Within the RPA on the volume (on r2SCAN's orbitals), BaMn2O3 (space group Immm) is found to have a volume by the RPA of 14.21 Å³ per atom. Measurements on it find a volume of 14.23 Å³/atom (diffraction).
α-N4Si3 was studied in the RPA on the volume (on r2SCAN's orbitals), where its volume by the RPA equals 10.51 Å³ per atom. Measurements on it find a volume of 10.49 Å³/atom (diffraction).
beta-Y2Si2O7 (space group C2/m) was studied in the RPA on the volume (on r2SCAN's orbitals), where its volume by the RPA equals 13.02 Å³ per atom. Experimentally, it has a volume of 12.91 Å³/atom (100 K, diffraction).
Within the RPA on the volume (on r2SCAN's orbitals), gamma-Nb5Si3 is found to have a volume by the RPA of 16.19 Å³ per atom. In experiments on Nb5Si3 (I4/mcm), the volume is 15.91 Å³/atom (diffraction).